1. Ni2O3 in R-3, #148: r2SCAN+rVV10 volume 8.9 Å³ per atom
2. HfV2 in I41/amd, #141: r2SCAN volume 16.8 Å³ per atom [expt.: HfV2 (Fd-3m): volume 16.54 Å³/atom (diffraction)]
3. Pt3O4 in Pm-3n: PBEsol volume 12.4 Å³ per atom
4. CoCs2O3 in C2/m, #12: r2SCAN+U volume 22.2 Å³ per atom
5. CuPdTeSe3 in Pc: r2SCAN volume 22.1 Å³ per atom
6. Ag2La2Ti3O10 in I4/mmm: r2SCAN volume 12.5 Å³ per atom [expt.: volume 12.43 Å³/atom (diffraction)]
7. ScRu3B2 in P6/mmm: r2SCAN volume 12.6 Å³ per atom
8. Sc2Se3 in Fddd: r2SCAN volume 24.2 Å³ per atom